{"formula": "C9H9NO2", "sg": "P-1, #2", "case": "-2.4% (001) biaxial strain", "xc": "DD-RSH-CAM", "theoretical minimum vertical band gap [eV]": 5.577}
{"formula": "wurtzite GaAs", "sg": "P63mc", "measured": "GaAs (F-43m): band gap = 1.35 eV (direct), hole mass = 0.51 m_e (300 K)", "xc": "DFT-HSE06", "theoretical minimum vertical band gap [eV]": 1.341, "direction-averaged hole mass m_h (harmonic mean) [m₀]": 0.163}
{"formula": "RbPbBi", "sg": "P63mc, #186", "xc": "RPA@r2SCAN", "formation enthalpy [eV atom⁻¹]": -0.29}
{"formula": "Sn3PbTe4", "sg": "Pm-3m, #221", "xc": "DFT-r2SCAN", "mass per unit volume [g/cm3]": 6.752, "mean nearest-neighbour distance [Å]": 3.208, "a [Å]": 6.415, "mean distance d_avg of the 6 nearest atoms from the Sn site [Å]": 3.208}
{"formula": "face-centered cubic Ar", "measured": "density = 1.8 g/cm³ (solid, solid argon)", "xc": "r2SCAN+D3(BJ)", "mass per unit volume [g/cm3]": 1.786}
{"formula": "monoclinic MoTe2", "case": "at 2 gigapascals", "measured": "MoTe2 (P21/m): band gap = 0.01 eV (film, 1 layer, Arrhenius fit of resistance near charge neutrality)", "xc": "DFT (LDA)", "theoretical energy gap [eV]": 0.00}
{"formula": "Be2STe", "sg": "Pmc21", "xc": "r2SCAN50", "theoretical minimum vertical band gap [eV]": 5.304}
{"formula": "Na2BeGeAs2", "sg": "P3m1, #156", "xc": "DFT-r2SCAN", "theoretical energy gap [eV]": 1.37}